Crystal & Space group & Case & Theory & Remark & net magnetic moment μ [μB/atom] & measured \\
\hline
CuMoO4 & C2/c & - & PBEsol & - & 0.14 & - \\
FeO & P6_3/mmc & magnetic configuration: parallel & PBEsol+SOC & - & 2.00 & - \\
TaCo2 & Fd-3m & - & OFR2 & - & 0.21 & - \\
SrV10O15 & Cmce & - & HSE06 & doubtful & 0.23 & - \\
Ba3FeTa2O9 & P-3m1 & -1.5% biaxial strain parallel to (0001) & r²SCAN+rVV10 & - & 0.27 & - \\
Co4Pt5Cu & P4/mmm & - & PBEsol & - & 0.92 & - \\
LaMnNP & P4/nmm & FM spin arrangement & r²SCAN & - & 0.47 & - \\
LaRuSbO6 & P312 & - & PBEsol+SOC & - & 0.22 & - \\
RhCo3 & P-6m2 & fixed FeCo3 cell & WC & - & 1.25 & - \\
alpha-NiMoO4 & C2/m & +1.6% biaxial strain parallel to (001) & r²SCAN & - & 0.33 & - \\
USb2 & P4/nmm & - & OFR2 & not the ground state & 0.65 & - \\
L10 NiFe & P4/mmm & +4.5% shear strain between [001] and [110] & PBEsol & - & 1.57 & unstrained NiFe (alloy, Fm-3m): saturation moment per atom 1.64 μB (magnetic induction) \\
CdNi2 & Pnma & - & PBEsol & - & 0.06 & - \\
V3As2 & P4/m & -4.5% biaxial strain parallel to (110) & PBEsol & - & 0.10 & - \\
tetragonal rutile VO2 & - & +1.5% shear deformation between [110] and [001] & PBEsol & - & 0.33 & - \\
CuF3 & C2/m & - & r²SCAN+D3(BJ) & - & 0.50 & - \\
Mn2Pt3Zn & P-3m1 & fixed Mn2Co3Zn cell & r²SCAN & - & 1.46 & - \\
Sc2CrAu9 & P4/mmm & - & r²SCAN & - & 0.39 & - \\
Sr2CoN2O8 & C2/m & 2 GPa & PBEsol & - & 0.08 & - \\
Cu13Co2 & C2/m & - & PBEsol & - & 0.15 & - \\
NiCo2HfO6 & R3 & +1.6% biaxial strain parallel to (0001) & r²SCAN & - & 0.20 & - \\
CoAg4Cu3 & P3m1 & under biaxial strain of +1.5% in the (10-10) plane, other dimensions fixed & LDA & - & 0.22 & - \\
FeAuPdMn & I-4m2 & - & r²SCAN & - & 0.24 & - \\
FeCo2Pd & P4/mmm & fixed FeCo2Ni cell & WC & - & 1.46 & - \\
Co8RhIr & P3m1 & - & r²SCAN & - & 1.52 & - \\
CoPtF6 & R-3 & - & vdW-DF-C09 & - & 0.38 & - \\
V2FeCo & P4/mmm & - & PBEsol & - & 0.63 & - \\
TiPt3Se6Te2 & P3m1 & - & rev-vdW-DF2 & - & 0.01 & - \\
MnZn6 & Cmmm & - & PBEsol & - & 0.37 & - \\
Pt4NiGa & Cmmm & FM spin arrangement & PBEsol & - & 0.11 & - \\
VPtSe3Te & Pm & - & HSE06+D3(BJ) & - & 0.17 & - \\
FeCo2Pd5 & Cmmm & - & HSE06 & - & 1.17 & - \\